{"compound": "KSnF3", "space_group": "Pm-3m, no. 221", "method": "DFT-PBEsol", "remark": "without LO-TO splitting", "highest Γ-point phonon frequency [cm⁻¹]": 137}
{"compound": "Ag3TaSe2Te2", "space_group": "Cmm2, no. 35", "method": "DFT-PBEsol", "formation energy [eV per atom]": -0.28}
{"compound": "MoSnS2Te2", "system": "sheet, on the lattice of MoReS2Te2", "method": "PBE+rVV10L", "remark": "doubtful", "electron work function [eV]": 4.44}
{"compound": "SrTiO3", "space_group": "Pm-3m, no. 221", "system": "lattice fixed to that of SrHfO3", "method": "DFT-PBEsol", "calculated minimum direct band gap [eV]": 1.906, "experiment": "unstrained SrTiO3 (cubic perovskite, Pm-3m): smallest direct gap = 3.75 eV (Γ-Γ)"}
{"compound": "β-BiI", "system": "(100) in-plane biaxial strain of +3.6%", "method": "DFT-r2SCAN", "calculated minimum direct band gap [eV]": 0.550, "experiment": "BiI (C2/m): band gap = 0.14 eV (ARPES on cleaved)"}
{"compound": "BaPtAl", "space_group": "P-6m2", "method": "DFT-PBE", "formation energy [eV per atom]": -0.78}
{"compound": "ordered GaP0.75Sb0.25", "space_group": "Amm2, no. 38", "method": "RPBE", "cell volume per atom [Å³/atom]": 24.2}
{"compound": "VMoN2", "space_group": "P-6m2, no. 187", "system": "(0001) in-plane biaxial strain of +1%", "method": "DFT-r2SCAN", "cell volume per atom [Å³/atom]": 9.4}
{"compound": "TiTaW2Mo4", "space_group": "R-3m, no. 166", "system": "+1% (0001) biaxial strain, out-of-plane dimension fixed", "method": "EAM (force field)", "ΔE vs. the undeformed cell [meV/atom]": 5.615, "average of the two in-plane principal stresses (tension taken as positive) [GPa]": 5.453}
{"compound": "TaMo3C4", "space_group": "Pm-3m, no. 221", "method": "AM05", "cell volume per atom [Å³/atom]": 10.3}
{"compound": "In3Al2As4Bi", "space_group": "R3m, no. 160", "method": "PBE+D3", "cell volume per atom [Å³/atom]": 28.5}
{"compound": "CoAl", "space_group": "P3m1", "method": "DFT-PBEsol", "unscreened plasma frequency along c [eV]": 4.954, "direction-averaged ρλ [10⁻¹⁶ Ω m²]": 8.947, "ρ_0λ within the basal plane [10⁻¹⁶ Ω m²]": 8.393, "c-axis resistivity–mean free path product [10⁻¹⁶ Ω m²]": 10.31}
{"compound": "HfVSe4", "space_group": "P4/mmm, no. 123", "method": "r2SCAN+rVV10", "net magnetization [μ_B/atom]": 0.34}
{"compound": "ordered Si0.5Sn0.5", "space_group": "Imm2, no. 44", "system": "(001) in-plane biaxial strain of -1.2%", "method": "DFT-PBEsol", "ΔE vs. the undeformed cell [meV/atom]": 2.692, "average of the two in-plane principal stresses (tension taken as positive) [GPa]": -1.221}
{"compound": "TlPbI2Br", "space_group": "P4/mmm, no. 123", "system": "6 GPa", "method": "BLYP", "cell volume per atom [Å³/atom]": 41.2}
{"compound": "GeZnSSe", "space_group": "P-6m2, no. 187", "system": "6 GPa", "method": "rev-vdW-DF2", "relative volume change [%]": -15.70}
{"compound": "HfSe2", "system": "atomically thin sheet", "method": "DFT-HSE06", "VBM depth below vacuum [eV]": 6.10}
{"compound": "LaTeF", "space_group": "P4/nmm, no. 129", "method": "DFT-PBEsol", "cell volume per atom [Å³/atom]": 22.7}
{"compound": "Hf2ZrSe6", "space_group": "P-3m1, no. 164", "system": "(0001) in-plane biaxial strain of +1.6%", "method": "PBE+D3(BJ)", "remark": "without LO-TO splitting", "highest Γ-point phonon frequency [cm⁻¹]": 252}
{"compound": "TiSi", "space_group": "Cmmm", "method": "MACE-MPA-0 (machine-learned potential)", "cell volume per atom [Å³/atom]": 14.4}
{"compound": "TaNb2N3", "space_group": "Pmn21, no. 31", "method": "revTPSS", "density of states N(E) averaged over approximately E_F ± 0.4 eV [states/eV per atom]": 0.096}
{"compound": "NbP", "space_group": "P-6m2, no. 187", "system": "(0001) in-plane biaxial strain of +1.5%", "method": "DFT-PBE", "density of states N(E) averaged over approximately E_F ± 0.2 eV [states/eV per atom]": 0.295, "average v_F [10⁵ m/s]": 3.208, "ΔE vs. the undeformed cell [meV/atom]": 6.018, "average of the two in-plane principal stresses (tension taken as positive) [GPa]": 3.737}
{"compound": "CoCuAl2", "space_group": "P4/mmm, no. 123", "method": "LDA (VWN)", "calculated VBM–CBM gap [eV]": 0.00}
{"compound": "PdCo3", "space_group": "Pmmm", "method": "EAM (force field)", "Hill-averaged shear modulus G_H [GPa]": 55.15, "modulus of elasticity (Hill average) [GPa]": 149.8, "ν_H": 0.358, "polycrystalline longitudinal sound velocity [km s⁻¹]": 5.104, "transverse sound velocity v_t of the polycrystalline aggregate [km s⁻¹]": 2.398, "θ_D from elastic constants [K]": 348.5}
{"compound": "WZ AlAs", "method": "GFN1-xTB (tight binding)", "Hill-averaged shear modulus G_H [GPa]": 27.43, "modulus of elasticity (Hill average) [GPa]": 72.45, "single-crystal elastic constant C11 [GPa]": 106.1, "single-crystal elastic constant C12 [GPa]": 54.32, "single-crystal elastic constant C13 [GPa]": 37.65, "single-crystal elastic constant C33 [GPa]": 134.2, "experiment": "AlAs (F-43m): shear modulus = 44 GPa, Young's modulus = 116 GPa"}
{"compound": "ordered Mg0.5Zn0.5O", "space_group": "R-3m, no. 166", "system": "+2% [0001] uniaxial strain, lateral dimensions fixed", "method": "HSEsol", "calculated minimum direct band gap [eV]": 3.827, "experiment": "Mg0.5Zn0.5O (alloy, P63mc): band gap = 4.5 eV (film)"}
{"compound": "SrSc2TiO6", "space_group": "Pmc21, no. 26", "method": "MACE-MPA-0 (machine-learned potential)", "remark": "without LO-TO splitting", "highest Γ-point phonon frequency [cm⁻¹]": 677}
{"compound": "MnFe4Pt2Ni3", "space_group": "Pm, no. 6", "system": "-0.5% strain applied along the [010] axis", "method": "MACE-MPA-0 (machine-learned potential)", "ΔE vs. the undeformed cell [meV/atom]": 0.216, "σ_uniaxial (tensile > 0) [GPa]": -1.097}
{"compound": "ordered GaP0.5As0.5", "space_group": "P3m1, no. 156", "method": "GFN1-xTB (tight binding)", "bulk elastic modulus [GPa]": 63}
{"compound": "ordered Sc0.5Ga0.5N", "space_group": "R-3m, no. 166", "system": "(0001) in-plane biaxial strain of -1%", "method": "DFT-HSE06", "calculated VBM–CBM gap [eV]": 2.67}
{"compound": "rock-salt ZrN", "space_group": "Fm-3m", "method": "SCAN", "formation energy [eV per atom]": -2.00, "experiment": "formation enthalpy = -368.2 kJ/mol (cubic, 298 K)"}
{"compound": "WNbTe4", "space_group": "P-6m2", "system": "at 4 GPa", "method": "rev-vdW-DF2", "density of states N(E) averaged over approximately E_F ± 0.2 eV [states/eV per atom]": 0.587}